Calculated properties

Crystal	Space group	Method	Result	expt.
zirconium trichloride	#193	r²SCAN+D4	formation energy from the elements -2.10 eV/atom	ZrCl3 (phase not stated): formation enthalpy -179 kcal/mol (single crystal, 298.15 K)
Er2Pd2Be15	#166	a learned potential, on a structure that the potential relaxed and DFT didn't	MLIP-relaxed volume (no DFT relaxation) 10.87 Å³/atom; MLFF formation energy E_form of the MLFF-optimised structure without DFT re-optimisation -0.214 eV/atom; MLIP energy above competing phases (MLIP-relaxed structure, no DFT relaxation) 101 meV atom⁻¹	-
HfTi2O6	#147	r²SCANh	computed VBM–CBM gap 4.06 eV	-
CsRbO	#74	r2SCAN meta-GGA	cell volume per atom 33.3 Å³/atom	-
MgIr5B4	#65	r2SCAN meta-GGA	cell volume per atom 12.5 Å³/atom	-
Mn2F5	#7	r²SCAN+U+rVV10	cell volume per atom 11.9 Å³/atom	-
CaCu5-type LaCo5	-	DFT (PBE)	maximum magnetic moment on an individual atom 1.56 Bohr magnetons; saturation magnetisation μ_0M_s 0.93 T; absolute spin polarisation at the Fermi level 81 %; min(E_non-FM) − E_FM 69 meV per magnetic atom	ordered moment 1.76 μB (for Co, 293 K, time-of-flight neutron powder diffraction), saturation magnetisation 0.91 T (CaCu5 type, 298 K)
Sb2HCl5	#6	r²SCAN+D4	cell volume per atom 28.9 Å³/atom	-